First-principles data

InNaRb2F6 (I4/m), under biaxial strain of +2.4% in the (110) plane / DFT (PBEsol) / c lattice constant: 8.908 Å / density ρ: 4.145 g/cm^3 / nearest-neighbor distance averaged over all atoms: 2.279 Å / minimum distance from In to its nearest neighbors: 2.074 Å / largest In–ligand distance in the first coordination shell: 2.096 Å / out-of-plane strain normal to (110): -1.366 %
LuLaZnSiO6 (R3) / DFT (r2SCAN) / mean atomic volume: 10.9 Å³ per atom
CdAu2Al (P4/mmm) / DFT (PBEsol) / formation energy: -0.29 eV/atom
ZnGaInO4 (R3m), -0.75% uniaxial deformation along [1-100] / hybrid DFT (HSE06) / theoretical electronic band gap: 2.99 eV [experimental value: unstrained ZnGaInO4 (R-3m): band gap = 3.27 eV (powder, optical gap)]
HfIr3 (Pm-3m) / DFT (LDA) / mean atomic volume: 14.8 Å³ per atom [experimental value: volume = 15.13 Å³/atom (diffraction)]
CuPdSb2 (P-3m1), constrained to the PdAuSb2 lattice / DFT (LDA) / DOS near E_F (about ±0.2 eV): 0.395 states/eV per atom / Fermi-surface average of v_F: 7.327 10⁵ m/s
CaCuPtSi2 (I-4m2) / DFT (r2SCAN) / mean atomic volume: 16.7 Å³ per atom
Cu10PtCo (C2/m) / PET-OMat-S (machine-learned potential) / formation energy: 0.02 eV/atom
bixbyite Al2O3 (Ia-3) / hybrid DFT (HSE06) (remark: without LO-TO splitting) / top zone-centre optical mode: 826 cm-1 [experimental value: Al2O3 (corundum, R-3c): highest zone-centre phonon = 751 cm⁻¹ (ceramic, Raman backscattering)]
PbF4 (I4/mmm), +1.5% biaxial strain in the (001) plane / rev-vdW-DF2 (remark: doubtful) / c lattice constant: 7.984 Å [experimental value: unstrained PbF4 (I4/mmm): a = 4.247, c = 8.028 Å]
In5NAs4 (Imm2) / DFT (PBEsol) / lowest optical-branch frequency at the BZ center (negative for an imaginary mode): 40.96 cm-1
PbAl2Br6 (R3) / DFT (LDA) / B_0: 12 GPa
ScCaPO (Pmma) / r2SCANh / theoretical electronic band gap: 0.79 eV
NbTa5C4 (P4/m), under an applied pressure of 3 GPa / BEEF-vdW / mean atomic volume: 12.1 Å³ per atom
Cs2KRhCl6 (Fm-3m) / DFT (PBEsol) / theoretical smallest valence-to-conduction band gap at the same k-point: 1.650 eV
AuBaSi (P63/mmc) / DFT (PBEsol) / B_0: 63 GPa
TaCs3O2S2 (Imm2), constrained to the Cs3VO2S2 lattice / DFT (PBEsol) / theoretical electronic band gap: 3.12 eV
AlWO4 (Cmmm), under biaxial strain of -2% in the (001) plane / DFT (r2SCAN) / largest Al–ligand distance in the first coordination shell: 1.886 Å / out-of-plane strain normal to (001): 1.482 %
IrNi2InB (P4/mmm) / PET-OMat-S (machine-learned potential) / mean atomic volume: 12.9 Å³ per atom
ZnLaAsO (R-3m) / BLYP / mean atomic volume: 20.9 Å³ per atom
Mg2SnGeN4 (Pc) / DFT (PBEsol) / B_0: 140 GPa
BaSnAs (P21/m) / HISS / theoretical electronic band gap: 0.00 eV
AuPd3Fe2 (P4/mmm) / hybrid DFT (HSE06) / magnetic moment: 1.27 μB/atom
Zn2La3Si (Cmmm) / DFT (PBEsol) (remark: without LO-TO splitting) / top zone-centre optical mode: 250 cm-1